How well do first-principles methods describe TbZn (Pm-3m)?

### Volume
| source | value | notes |
|---|---|---|
| r2SCAN | 22.58 Å³/atom | calculated |
| PBE | 23 Å³/atom | calculated |
| PBEsol | 21.73 Å³/atom | calculated |
| measured | 22.58 Å³/atom | diffraction |
| measured | 22.67 Å³/atom | diffraction |
| measured | 22.86 Å³/atom | diffraction |